Calculated properties

| Crystal | Space group | Method | Result | experiment |
|---|---|---|---|---|
| ordered BeZn$_{1.5}$Cd$_{0.5}$Se$_{0.5}$S$_{1.5}$Te | P1 | r2SCAN meta-GGA | ρ 4.803 g/cm3; ⟨d$_{NN}$⟩ 2.296 angstrom; unit cell dimension a 6.819 angstrom; unit-cell parameter b 6.838 angstrom; c 6.841 angstrom; mean separation ⟨d⟩ between selenium and its 4 closest neighbors 2.427 angstrom | - |
| ordered PbSe$_{0.25}$S$_{0.5}$Te$_{0.25}$ | Cmmm | HSE06 hybrid DFT | ρ 7.763 g/cm3; ⟨d$_{NN}$⟩ 3.055 angstrom; unit cell dimension a 8.728 angstrom; unit-cell parameter b 12.35 angstrom; c 4.364 angstrom; mean separation ⟨d⟩ between selenium and its 6 closest neighbors 3.024 angstrom | - |
| LaAs$_2$O$_4$I | P4/mmm | r2SCAN meta-GGA | ρ 5.979 g/cm3; ⟨d$_{NN}$⟩ 2.295 angstrom; unit cell dimension a 3.768 angstrom; c 9.383 angstrom; average nearest-neighbor distance at the 4-coordinate As site 2.067 angstrom | - |
| LiIrTe$_2$ | P6$_3$/mmc | r2SCAN meta-GGA | ρ 7.715 g/cm3; ⟨d$_{NN}$⟩ 2.803 angstrom; unit cell dimension a 4.000 angstrom; c 14.11 angstrom; average nearest-neighbor distance at the 6-coordinate Li site 3.166 angstrom | - |
| double perovskite Ba$_2$ScTaO$_6$ | Fm$\bar{3}$m | HSE06 hybrid DFT | ρ 7.131 g/cm3; ⟨d$_{NN}$⟩ 2.189 angstrom; unit cell dimension a 8.221 angstrom; average nearest-neighbor distance at the 6-coordinate Sc site 2.117 angstrom | a = 8.231 Å (X-ray powder diffraction) |
| M'-type lutetium tantalate | - | r2SCAN meta-GGA | ρ 9.718 g/cm3; ⟨d$_{NN}$⟩ 1.972 angstrom; unit cell dimension a 5.068 angstrom; unit-cell parameter b 5.422 angstrom; c 5.252 angstrom; lattice parameter β (conventional cell) 96.15 deg | a = 5.237, b = 5.424, c = 5.058 Å (M'-type fergusonite, P2/a, ceramic, P2/a setting, powder XRD, on the paper's own axes); LuTaO4 (phase not stated): density = 9.75 g/cm³ |
| Y$_2$InO | R$\bar{3}$m | r2SCAN meta-GGA | ρ 6.212 g/cm3; ⟨d$_{NN}$⟩ 2.626 angstrom; unit cell dimension a 3.541 angstrom; c 22.80 angstrom; average nearest-neighbor distance at the 6-coordinate O site 2.427 angstrom | - |
| Ba$_2$Ca$_6$ZnAg$_3$ | I4mm | r2SCAN meta-GGA | ρ 3.738 g/cm3; ⟨d$_{NN}$⟩ 3.237 angstrom; unit cell dimension a 5.417 angstrom; c 27.38 angstrom; mean separation ⟨d⟩ between zinc and its 8 closest neighbors 3.308 angstrom; mean separation ⟨d⟩ between silver and its 8 closest neighbors 3.256 angstrom | - |
| Na$_2$In$_3$BrCl$_4$ | C2/m | r2SCAN meta-GGA | ρ 3.553 g/cm3; ⟨d$_{NN}$⟩ 2.880 angstrom; unit-cell parameter b 4.244 angstrom; c 11.14 angstrom; lattice parameter β (conventional cell) 119.9 deg; mean separation ⟨d⟩ between bromine and its 6 closest neighbors 3.093 angstrom | - |
| Al$_4$NSb$_3$ | I$\bar{4}$2m | r2SCAN meta-GGA | ρ 4.416 g/cm3; ⟨d$_{NN}$⟩ 2.224 angstrom; unit cell dimension a 5.744 angstrom; c 11.10 angstrom; average nearest-neighbor distance at the 4-coordinate N site 1.955 angstrom | - |
| W$_4$Pt | R$\bar{3}$m | r2SCAN meta-GGA | ρ 19.45 g/cm3; ⟨d$_{NN}$⟩ 2.650 angstrom; unit cell dimension a 4.497 angstrom; c 13.60 angstrom; average nearest-neighbor distance at the 14-coordinate W site 2.927 angstrom | - |
| ordered Mo$_{0.75}$W$_{0.25}$Te$_2$ | P$\bar{6}$m2 | r²SCAN+rVV10 | ρ 7.300 g/cm3; ⟨d$_{NN}$⟩ 2.720 angstrom; unit cell dimension a 7.075 angstrom; c 7.832 angstrom; mean separation ⟨d⟩ between molybdenum and its 6 closest neighbors 2.720 angstrom; mean separation ⟨d⟩ between tungsten and its 6 closest neighbors 2.721 angstrom | - |
| FeCoB | Ima2 | r2SCAN meta-GGA | ρ 7.858 g/cm3; ⟨d$_{NN}$⟩ 2.127 angstrom; unit cell dimension a 4.169 angstrom; unit-cell parameter b 5.046 angstrom; c 5.046 angstrom; mean separation ⟨d⟩ between iron and its 15 closest neighbors 2.476 angstrom | - |
| ScGe$_2$TaO$_6$ | Amm2 | r2SCAN meta-GGA | ρ 5.770 g/cm3; ⟨d$_{NN}$⟩ 1.917 angstrom; unit cell dimension a 7.919 angstrom; unit-cell parameter b 5.844 angstrom; c 5.810 angstrom; average nearest-neighbor distance at the 3-coordinate Ge site 2.013 angstrom | - |
| TaAl2W3 | P4/mmm | r2SCAN meta-GGA | ρ 13.83 g/cm3; ⟨d$_{NN}$⟩ 2.734 angstrom; unit cell dimension a 3.325 angstrom; c 8.542 angstrom; average nearest-neighbor distance at the 8-coordinate Al site 2.721 angstrom | - |
| HfNbP$_2$ | R3m | r2SCAN meta-GGA | ρ 8.124 g/cm3; ⟨d$_{NN}$⟩ 2.540 angstrom; unit cell dimension a 3.560 angstrom; average nearest-neighbor distance at the 6-coordinate Hf site 2.598 angstrom | - |
| MgCdO2 | I-42d | r2SCAN meta-GGA | ρ 5.040 g/cm3; ⟨d$_{NN}$⟩ 2.028 angstrom; unit cell dimension a 4.865 angstrom; c 9.392 angstrom; shortest interatomic distance involving Cd 2.212 angstrom | - |
| Au$_3$AsTe$_4$ | I$\bar{4}$2m | r2SCAN meta-GGA | ρ 7.960 g/cm3; ⟨d$_{NN}$⟩ 2.706 angstrom; unit cell dimension a 6.280 angstrom; c 12.44 angstrom; average nearest-neighbor distance at the 4-coordinate Au site 2.707 angstrom | - |
| dimolybdenum nitride | Pnnm | r2SCAN meta-GGA | ρ 9.395 g/cm3; ⟨d$_{NN}$⟩ 2.024 angstrom; unit cell dimension a 4.836 angstrom; unit-cell parameter b 5.184 angstrom; c 2.904 angstrom; average nearest-neighbor distance at the 3-coordinate Mo site 2.103 angstrom | Mo2N (cubic, Fm-3m): density = 9.46 g/cm³ (298 K) |
| AuCuHgSiS$_4$ | I$\bar{4}$ | r2SCAN meta-GGA | ρ 6.252 g/cm3; ⟨d$_{NN}$⟩ 2.267 angstrom; unit cell dimension a 5.580 angstrom; c 10.53 angstrom; average nearest-neighbor distance at the 4-coordinate Au site 2.503 angstrom | - |
| BAl$_3$N$_2$As$_2$ | P3m1 | r2SCAN meta-GGA | ρ 3.795 g/cm3; ⟨d$_{NN}$⟩ 1.992 angstrom; unit cell dimension a 3.430 angstrom; c 11.58 angstrom; average nearest-neighbor distance at the 3-coordinate B site 2.031 angstrom | - |
| YHfNi4Ga2 | P-6m2 | r2SCAN meta-GGA | ρ 8.800 g/cm3; ⟨d$_{NN}$⟩ 2.505 angstrom; unit cell dimension a 4.074 angstrom; c 8.423 angstrom; average nearest-neighbor distance at the 14-coordinate Hf site 2.850 angstrom | - |
| ordered In$_{0.6}$Ga$_{0.4}$As$_{0.8}$P$_{0.2}$ | R3m | r2SCAN meta-GGA | ρ 5.274 g/cm3; ⟨d$_{NN}$⟩ 2.509 angstrom; unit cell dimension a 4.166 angstrom; c 51.18 angstrom; average nearest-neighbor distance at the 4-coordinate P site 2.554 angstrom | - |
| Li$_2$BeSnTe$_4$ | I$\bar{4}$ | r2SCAN meta-GGA | ρ 4.547 g/cm3; ⟨d$_{NN}$⟩ 2.575 angstrom; unit cell dimension a 6.363 angstrom; c 11.76 angstrom; mean first-shell distance at the Te site 2.456 angstrom | - |
| PtGeSi | P$\bar{6}$2m | DFT (PBEsol) | ρ 10.13 g/cm3; ⟨d$_{NN}$⟩ 2.565 angstrom; unit cell dimension a 6.391 angstrom; c 4.112 angstrom; average nearest-neighbor distance at the 12-coordinate Pt site 2.857 angstrom | - |
| ordered Mg$_{0.25}$Cd$_{0.75}$O | I4/mmm | r2SCAN meta-GGA | ρ 7.140 g/cm3; ⟨d$_{NN}$⟩ 2.227 angstrom; unit cell dimension a 4.609 angstrom; c 9.319 angstrom; average nearest-neighbor distance at the 6-coordinate Cd site 2.345 angstrom | - |
| Y$_2$AgAu$_3$In$_2$ | P$\bar{4}$m2 | r2SCAN meta-GGA | ρ 10.95 g/cm3; ⟨d$_{NN}$⟩ 2.989 angstrom; unit cell dimension a 4.923 angstrom; c 6.924 angstrom; mean separation ⟨d⟩ between silver and its 8 closest neighbors 3.015 angstrom; mean separation ⟨d⟩ between gold and its 8 closest neighbors 3.007 angstrom | - |
| CdHg3Zn4Se8 | P3m1 | r2SCAN meta-GGA | ρ 6.436 g/cm3; ⟨d$_{NN}$⟩ 2.524 angstrom; unit cell dimension a 4.167 angstrom; c 27.58 angstrom; average nearest-neighbor distance at the 4-coordinate Se site 2.567 angstrom | - |
| Pt$_3$In | I4/mmm | r2SCAN meta-GGA | ρ 17.88 g/cm3; ⟨d$_{NN}$⟩ 2.818 angstrom; unit cell dimension a 4.090 angstrom; c 15.55 angstrom; average nearest-neighbor distance at the 12-coordinate Pt site 2.845 angstrom | Pt3In (yixunite, Pm-3m): density = 18.33 g/cm³ |
| MgRh2AgB | P4/mmm | r2SCAN meta-GGA | ρ 8.136 g/cm3; ⟨d$_{NN}$⟩ 2.233 angstrom; unit cell dimension a 4.100 angstrom; c 4.234 angstrom; average nearest-neighbor distance at the 2-coordinate Ag site 2.117 angstrom | - |
| Mo$_4$CuAl$_3$ | P3m1 | r2SCAN meta-GGA | ρ 7.263 g/cm3; ⟨d$_{NN}$⟩ 2.700 angstrom; unit cell dimension a 2.785 angstrom; c 17.98 angstrom; average nearest-neighbor distance at the 12-coordinate Mo site 2.800 angstrom | - |
| AgBSnO4 | I-4 | r2SCAN meta-GGA | ρ 5.356 g/cm3; ⟨d$_{NN}$⟩ 1.668 angstrom; unit cell dimension a 5.103 angstrom; c 7.177 angstrom; average nearest-neighbor distance at the 4-coordinate Sn site 1.958 angstrom | - |